Volume: theory against experiment

CeIrSi (P213)
- calculated, DFT-r2SCAN: 21.27 Å³/atom
- calculated, DFT-PBE: 21.05 Å³/atom
- lab: 20.75 Å³/atom (diffraction)

C7H12Cl6N6O6 (C2)
- calculated, r2SCAN+D4: 11.58 Å³/atom
- calculated, PET-OMat-S+D3(BJ) (machine-learned potential): 12.03 Å³/atom
- calculated, r2SCAN+D3(BJ): 11.71 Å³/atom
- calculated, vdW-DF-cx: 11.24 Å³/atom
- calculated, r2SCAN+rVV10: 11.53 Å³/atom
- calculated, rVV10: 11.74 Å³/atom
- calculated, HSE06+D3(BJ): 12.03 Å³/atom
- lab: 12.30 Å³/atom (295 K, diffraction)

NH4Cu4(PO3F)4Cl (P4/nmm)
- calculated, r2SCAN+U+rVV10: 11.75 Å³/atom
- lab: 11.93 Å³/atom (120 K, diffraction)

C29H23OP (Cc)
- calculated, rVV10: 10.02 Å³/atom
- lab: 10.57 Å³/atom (273 K, diffraction)